Q: What does PBEsol+D3 give for MgZnCl4 in C2/m (+1.6% biaxial strain in the (100) plane) (remark: doubtful)?
A: The hole mass (harmonic mean over directions) is 1.010 m_e.

Q: What does DFT (PBEsol) give for Si5Ge3Sn2 in R3m ((0001) plane strained biaxially by +1.5%, remaining dimensions unchanged)?
A: The density of states within about 0.2 eV of the Fermi level is 0.046 states/eV per atom.

Task: estimate the r2SCAN+rVV10 result for W3MoO8 in P-6m2 (remark: without LO-TO splitting).
Answer: top optical phonon 750 cm-1

Q: What does DFT (r2SCAN) give for SrCu2O3 in Cmmm?
A: The lattice constant a is 3.927 Å, the lattice constant b is 11.48 Å, the lattice constant c is 3.512 Å, the density is 5.512 g/cm³, the mean distance to the nearest neighbour is 2.013 Å and the shortest distance from Sr to its first shell of neighbours is 2.629 Å.
When it is measured, a = 3.931, b = 11.563, c = 3.493 Å (powder, diffraction, on the paper's own axes).

Q: What does PBE0@PBE give for LiInO2 in R-3m?
A: The computed band gap is 4.60 eV.
In the lab, LiInO2 (I41/amd) shows an optical gap of 4.0 eV (from a Tauc plot, at an unstated temperature, by diffuse reflectance, on a powder).

Q: What does SevenNet-l3i5 (machine-learned potential) give for HfCoPt6 in P4/mmm?
A: The shear modulus (Hill average) is 77.94 GPa, the Young's modulus (Hill average) is 210.7 GPa, the elastic constant C11 is 309.7 GPa, the elastic constant C12 is 197.8 GPa, the elastic constant C13 is 199.6 GPa and the elastic constant C33 is 312.7 GPa.

Q: What does DFT (PBE) give for MnCoNi6 in P4/mmm?
A: The net moment is 1.12 μB/atom.

Task: estimate the DFT (PBE) result for SnSi2C3 in P3m1.
Answer: bulk modulus 174 GPa

Task: estimate the DFT (PBE) result for MgNiZn in Imma (-1.5% uniaxial strain along [100]).
Answer: density of states within about 0.2 eV of the Fermi level 0.432 states/eV per atom

Task: estimate the GW (G0W0@PBE) result for cubic LaAlO3 in Pm-3m (+3% uniaxial strain along [110], other dimensions held).
Answer: computed smallest direct gap 4.631 eV
As measured, unstrained LaAlO3 (perovskite, R-3c) has a band gap of 5.6 eV.

Q: What does MS2 give for Ru2Co3Ni3 in P-4m2 (remark: doubtful: it includes the strain energy of another functional's geometry)?
A: The energy of formation is 0.09 eV/atom.

Q: What does LAK give for WMoAgAl5 in P4/mmm?
A: The computed band gap is 0.00 eV.

Q: What does DFT (r2SCAN) give for Pt3Se4Te2 in C2/m (1.5 GPa) (remark: doubtful)?
A: The density of states within about 0.2 eV of the Fermi level is 0.268 states/eV per atom.

Task: estimate the rSCAN result for rock salt GeS.
Answer: volume 19.5 Å³/atom
Measurements on GeS (Pnma) find a volume of 20.48 Å³/atom (diffraction).

Q: What does DFT (PBE) give for MgCdTe2 in P3m1 (applied [1-100]–[0001] shear of +4.5%)?
A: The hole mass (harmonic mean over directions) is 0.290 m_e, the energy relative to the unstrained cell is 2.353 meV/atom and the shear stress is 0.471 GPa.

Q: What does HSE06@PBE give for Zn4S3Se in P3m1 ((0001) plane strained biaxially by +1.5%, remaining dimensions unchanged)?
A: The computed smallest direct gap is 2.647 eV.

Task: estimate the DFT (PBE) result for HfMoN2 in P-3m1 (remark: doubtful).
Answer: mean Fermi velocity 3.455 10⁵ m/s

Q: What does DFT (PBEsol) give for ScInN2 in C2/m (-1.5% biaxial strain parallel to (001))?
A: The computed band gap is 1.41 eV.

Q: What does DFT (r2SCAN) give for Cd6TeS3Se2 in Cm (-0.5% biaxial strain parallel to (001))?
A: The lattice constant a is 15.80 Å, the lattice constant b is 4.284 Å, the lattice constant c is 10.26 Å, the density is 5.236 g/cm³, the mean distance to the nearest neighbour is 2.597 Å and the shortest distance from S to its first shell of neighbours is 2.549 Å.

Task: estimate the DFT (r2SCAN) result for CsCl-type LuAu (-2% biaxial strain parallel to (111)).
Answer: lattice constant a 3.486 Å, density 14.60 g/cm³, mean distance to the nearest neighbour 2.991 Å, shortest distance from Au to its first shell of neighbours 2.991 Å, longest distance from Au to its first shell of neighbours 3.100 Å and strain normal to the (111) plane 2.022 %
Experimentally, unstrained LuAu (Pm-3m) has a = 3.495 Å (diffraction).

Task: estimate the WC result for PdPtNi2 in P4mm (lattice parameters set to CoPtNi2 values).
Answer: computed band gap 0.00 eV

Task: estimate the DFT-LDA result for Ga4TeSe3 in P3m1 (-1% biaxial strain in the (0001) plane).
Answer: computed band gap 0.46 eV

Q: What does DFT (PBEsol) give for ZrTiO4 in I-4m2 (+2% biaxial strain parallel to (001))?
A: The lattice constant a is 3.965 Å, the lattice constant c is 9.890 Å, the density is 4.338 g/cm³, the mean distance to the nearest neighbour is 1.986 Å, the shortest distance from Ti to its first shell of neighbours is 1.950 Å and the longest distance from Ti to its first shell of neighbours is 2.009 Å.
Measurements on unstrained ZrTiO4 (orthorhombic, Pbcn) find a density of 5.06 g/cm³.

Task: estimate the DFT (PBE) result for Si3Ge3N8 in Pm (-0.5% biaxial strain in the (001) plane).
Answer: mean electron mass 0.38 m_e